{"compound": "monoclinic ordered Hg₀.₃₇₅Zn₀.₆₂₅Se", "space_group": "Pm", "system": "biaxial ε_∥ = -1%, (001) plane", "method": "PBE", "mean atomic volume [A^3/atom]": 25.8}
{"compound": "hexagonal ordered Hf₀.₅Zr₀.₅N", "space_group": "P-6m2", "method": "PBE", "mean atomic volume [A^3/atom]": 12.0}
{"compound": "tetragonal O₆Sr₂TiZr", "space_group": "P4/mmm", "method": "MACE-MPA-0 (machine-learned potential)", "mean atomic volume [A^3/atom]": 13.6}
{"compound": "trigonal ordered Ge₀.₂₅Si₀.₇₅O₂", "space_group": "P3", "method": "rigid-ion Morse (force field)", "mean atomic volume [A^3/atom]": 17.6}
{"compound": "Cu2InAlO4", "space_group": "P-3m1", "method": "revPBE", "mean atomic volume [A^3/atom]": 12.5}
{"compound": "CuTa2P3F3", "space_group": "Cm", "method": "PBE+D3(BJ)", "mean atomic volume [A^3/atom]": 16.3}
{"compound": "pyrite-type CdS₂", "method": "PBE", "mean atomic volume [A^3/atom]": 21.9}
{"compound": "L21 AlCu₂Zr", "method": "PBEsol", "mean atomic volume [A^3/atom]": 14.7}
{"compound": "cubic CoPt", "space_group": "Pm-3m", "method": "PBEsol", "mean atomic volume [A^3/atom]": 13.1, "experiment": "CoPt (P4/mmm): volume 13.34 Å³/atom (diffraction)"}
{"compound": "orthorhombic ordered WS₁.₅Se₀.₅", "space_group": "Pmm2", "method": "GFN1-xTB (tight binding)", "mean atomic volume [A^3/atom]": 17.5}
{"compound": "orthorhombic ordered Mo₀.₇₅W₀.₂₅S₂", "space_group": "Imm2", "system": "biaxial ε_∥ = -1%, (010) plane", "method": "r2SCAN+D3(BJ)", "mean atomic volume [A^3/atom]": 17.6}
{"compound": "TaNbN2", "space_group": "Imm2", "method": "PET-OMAD-S (machine-learned potential)", "mean atomic volume [A^3/atom]": 10.7}
{"compound": "Ag2ZnSnS4", "space_group": "I-4", "method": "r2SCAN", "mean atomic volume [A^3/atom]": 22.9}
{"compound": "orthorhombic Si₂TaTi", "space_group": "Pmmm", "method": "PET-OMat-S (machine-learned potential)", "mean atomic volume [A^3/atom]": 15.3}
{"compound": "cubic BiI₆Na₂Rb", "space_group": "Fm-3m", "method": "PBEsol", "mean atomic volume [A^3/atom]": 52.0}
{"compound": "rhombohedral Be₃Hg₂S₄Se", "space_group": "R3m", "method": "PET-MAD-S 1.6 (machine-learned potential)", "mean atomic volume [A^3/atom]": 19.0}
{"compound": "monoclinic ordered Ge₀.₇₅Si₁.₂₅C", "space_group": "Pm", "method": "PBE", "mean atomic volume [A^3/atom]": 13.8}
{"compound": "tetragonal HfO₆Sr₂Ti", "space_group": "P4/mmm", "system": "ε_[100] = +1%, uniaxial", "method": "SevenNet-0 (machine-learned potential)", "mean atomic volume [A^3/atom]": 13.3}
{"compound": "T2-B₂SiV₅", "method": "r2SCAN", "mean atomic volume [A^3/atom]": 11.1, "experiment": "volume 11.38 Å³/atom (diffraction)"}
{"compound": "alpha-nickel(II) sulfide", "space_group": "P6₃/mmc", "system": "biaxial ε_∥ = -2.4%, (0001) plane", "method": "PBEsol", "mean atomic volume [A^3/atom]": 12.5, "experiment": "unstrained NiS (P63/mmc): volume 13.60 Å³/atom (diffraction)"}
{"compound": "rhombohedral CeC₃O₆H₃", "space_group": "R3m", "method": "PET-OMat-S (machine-learned potential)", "mean atomic volume [A^3/atom]": 10.9, "experiment": "volume 10.49 Å³/atom (296 K, diffraction)"}
{"compound": "SnGeSi6", "space_group": "P-42m", "method": "PBE", "mean atomic volume [A^3/atom]": 22.5}
{"compound": "rhombohedral zinc germanium nitride", "space_group": "R3m", "system": "ε_[0001] = +1%, uniaxial", "method": "PBEsol", "mean atomic volume [A^3/atom]": 11.6, "experiment": "unstrained ZnGeN2 (Pna21): volume 11.40 Å³/atom (diffraction)"}
{"compound": "fcc iridium", "space_group": "Fm-3m", "system": "biaxial ε_∥ = +1.5%, (111) plane", "method": "LAK", "mean atomic volume [A^3/atom]": 14.9, "experiment": "unstrained Ir (Fm-3m): volume 14.15 Å³/atom (diffraction)"}